Computed values

1. Zr2VRe3 (P6_3/mmc): DFT (r2SCAN) calculated energy gap 0.00 eV
2. ZrGe2O6 (P-31m): DD-RSH-CAM with spin-orbit coupling calculated energy gap 6.66 eV
3. Sr3Al2O6 (P2_1/c): hybrid DFT (HSE06) calculated energy gap 4.63 eV [experiment: Sr3Al2O6 (Pa-3): band gap 6.3 eV]
4. Zn3Ga2Se6 (C2): hybrid DFT (HSE06) calculated energy gap 2.16 eV
5. Mg4Nb2O9 (P-3c1): hybrid DFT (HSE06) calculated energy gap 5.28 eV
6. Nd2NiCoO6 (P2_1/c): hybrid DFT (HSE06) (remark: 4f levels left out) calculated energy gap 1.46 eV
7. ordered AgAlTe1.5S0.5 (C2): DD-r2SCANH with spin-orbit coupling calculated energy gap 2.38 eV
8. ordered Mg0.25Zn0.75O (Cm): DFT (r2SCAN) calculated energy gap 1.81 eV [experiment: Mg0.25Zn0.75O (alloy, wurtzite, P63mc): band gap 3.8 eV (film, 300 K, optical absorption)]
9. ZnAl2O4 spinel (Fd-3m): hybrid DFT (HSE06) calculated energy gap 6.05 eV
10. defect chalcopyrite CdGa2S4 (I-4): hybrid DFT (HSE06) calculated energy gap 3.26 eV [experiment: band gap 3.44 eV (single crystal, photoelectric measurements)]
11. ScGa35N36 (P3m1): r2SCANh calculated energy gap 3.19 eV
12. Al2CO (R-3m): DFT (r2SCAN) calculated energy gap 1.21 eV
13. nevskite (BiSe): r2SCAN+D4 calculated energy gap 0.00 eV
14. LaNb3O9 (Cmcm): DFT (r2SCAN) calculated energy gap 2.99 eV [experiment: LaNb3O9 (perovskite): band gap 3.22 eV]
15. CaMg2Bi2 (P-3m1): r2SCAN+rVV10 calculated energy gap 1.06 eV
16. KWSbO6 (Ima2): hybrid DFT (HSE06) calculated energy gap 4.43 eV